Simulation summary

- orthorhombic Au3Cu3Sn2 (Amm2): r²SCAN cell volume per atom 17.0 Å^3/atom
- tetragonal ordered Ta0.5Nb0.5Co3 (P4/mmm): SevenNet-0 (machine-learned potential) cell volume per atom 12.1 Å^3/atom
- monoclinic ordered In0.75Ga0.25P0.5As0.5 (Cm), (010) plane strained biaxially by +1.6%: WC cell volume per atom 26.4 Å^3/atom
- matlockite-type BiOBr: PBE+D3(BJ) cell volume per atom 20.9 Å^3/atom; vs lab value: volume = 20.64 Å³/atom (diffraction)